Volume: theory against experiment

wurtzite-stannite Cu2MgSiS4
- calculated, DFT-r2SCAN: 18.63 Å³/atom
- calculated, DFT (LDA): 17.86 Å³/atom
- calculated, DFT-PBEsol: 18.31 Å³/atom
- measured: 18.83 Å³/atom (293 K, diffraction)

Ruddlesden–Popper KLaTiO4
- calculated, DFT (LDA): 13.53 Å³/atom
- calculated, DFT-PBE: 14.53 Å³/atom
- calculated, DFT-r2SCAN: 14.19 Å³/atom
- measured: 14.20 Å³/atom (298 K, diffraction)

Sr(SCN)2 (C2/c)
- calculated, DFT-HSE06: 19.71 Å³/atom
- calculated, DFT-PBEsol: 18.56 Å³/atom
- calculated, DFT-r2SCAN: 19.22 Å³/atom
- measured: 19.12 Å³/atom (diffraction)

SiO2 (P212121)
- calculated, MACE-MPA-0 (machine-learned potential): 15.51 Å³/atom
- calculated, PET-OMat-S (machine-learned potential): 15.3 Å³/atom
- calculated, DFT-PBEsol: 14.92 Å³/atom
- measured: 15.57 Å³/atom (diffraction)

NdTe2Se (Cmcm)
- calculated, optB86b-vdW: 28.92 Å³/atom
- calculated, rev-vdW-DF2: 28.97 Å³/atom
- calculated, r²SCAN+rVV10: 29.04 Å³/atom
- measured: 28.31 Å³/atom (diffraction)

C10H10F2S2 (P-1)
- calculated, r²SCAN+rVV10: 10 Å³/atom
- measured: 10.82 Å³/atom (296 K, diffraction)

KNaS2O7 (P-1)
- calculated, DFT-r2SCAN: 13.87 Å³/atom
- calculated, r²SCAN+rVV10: 13.38 Å³/atom
- measured: 14.00 Å³/atom (diffraction)

K3Cr4O12(PO4) (Cc)
- calculated, DFT-r2SCAN: 16.26 Å³/atom
- measured: 16.47 Å³/atom (diffraction)